Computed values

We ran r2SCAN on a (110) slab of intermetallic Mg3Ag7Hg2 [P4/mmm, No. 123] and found that its E_vac − E_F is 4.24 eV.
We ran HSE06 on RaBrCl [Pnma, No. 62] and found that its computed minimum vertical gap between the valence and conduction bands is 5.75 eV and its computed energy gap including spin-orbit interaction is 5.57 eV.
When Ta6AlSb [Pm-3] is calculated with PBEsol, the V/N is 17.6 A^3/atom.
When rubidium silver telluride (RbAg3Te2) [P-1, No. 2] (no spin) is calculated with r2SCAN, the V/N is 29.0 A^3/atom. Experimentally, RbAg3Te2 (C2/m) has a volume of 28.47 Å³/atom (diffraction).